At the GGA-PBE level, a Sb-on-Cd substitution (4-fold site) in inverse spinel dicadmium stannate (space group Imma) (1 in 8) shows an a-axis length of 6.732 Å, a lattice parameter b of 6.554 Å, a unit-cell parameter c of 9.499 Å, an average distance from the impurity site to the 4 nearest atoms of 2.200 Å and a relative variation of the volume per atom of 2.061 %.
At the rev-vdW-DF2 level, WMo<sub>3</sub>Se<sub>2</sub>Te<sub>6</sub> (space group Pmm2) shows an a-axis length of 3.478 Å, a lattice parameter b of 13.87 Å and a unit-cell parameter c of 6.019 Å.
At the GGA-PBEsol level, a Ge-on-In substitution (site 1 of 3) in BiIn<sub>3</sub>O<sub>6</sub> (space group R3) (1 in 9) shows an a-axis length of 5.621 Å, a unit-cell parameter c of 14.63 Å, an average distance from the impurity site to the 6 nearest atoms of 1.982 Å and a relative variation of the volume per atom of -1.820 %.
At the r²SCAN level, cation-ordered wurtzite Zn<sub>3</sub>WN<sub>4</sub> shows an a-axis length of 6.524 Å, a lattice parameter b of 5.647 Å, a unit-cell parameter c of 5.318 Å, a calculated density of 7.391 g cm⁻³, a mean NN distance of 1.932 Å and an average distance d<sub>avg</sub> from Zn to the 4 nearest atoms of 2.039 Å. As measured, it has a = 6.56, b = 5.681, c = 5.324 Å (synchrotron powder XRD, on the paper's own axes).
According to PBE+D3(BJ), a Cl-on-S substitution in Mo<sub>2</sub>SSe<sub>3</sub> (space group P3m1) (1 in 4) has an a-axis length of 3.247 Å, a unit-cell parameter c of 12.56 Å, an average distance from the impurity site to the 3 nearest atoms of 2.507 Å and a relative variation of the volume per atom of 0.204 %.
According to GGA-PBE, InAlN2 (space group Pmc21) (under +0.8% of biaxial strain in the (001) plane (on the ordered crystal's own axes)) has an a-axis length of 3.348 Å, a lattice parameter b of 5.863 Å and a unit-cell parameter c of 5.399 Å.
At the GGA-PBE level, Cu2Al3 (space group P-3m1) shows an a-axis length of 4.143 Å, a unit-cell parameter c of 5.045 Å, a calculated density of 4.606 g cm⁻³, a mean NN distance of 2.479 Å and a minimum atomic pair distance r<sub>min</sub> of 2.468 Å. As measured, it has a = 4.106, c = 5.094 Å (powder).
According to GGA-PBEsol, Mn substituting for Fe (site 2 of 3) in Fe5PtNi4 (space group P4/mmm) (10% Mn) has an a-axis length of 2.553 Å, a unit-cell parameter c of 17.56 Å, an average distance from the impurity site to the 12 nearest atoms of 2.516 Å and a relative variation of the volume per atom of 0.465 %.
According to GGA-PBEsol, MgZn<sub>3</sub>S<sub>3</sub>Se (space group R3m) has an a-axis length of 3.887 Å and a unit-cell parameter c of 38.18 Å.
According to GGA-PBE, HgMnTe2 (space group P-4m2) has an a-axis length of 4.578 Å and a unit-cell parameter c of 6.390 Å.
At the GGA-PBE level, an In-on-Ga substitution in spinel zinc gallium oxide (space group Fd-3m) (1 in 8) shows an a-axis length of 8.525 Å, an average distance from the impurity site to the 6 nearest atoms of 2.158 Å and a relative variation of the volume per atom of 2.685 %.
At the GGA-PBEsol level, In<sub>4</sub>P<sub>2</sub>AsSb (space group Pm) shows an a-axis length of 7.461 Å, a lattice parameter b of 4.304 Å and a unit-cell parameter c of 7.478 Å.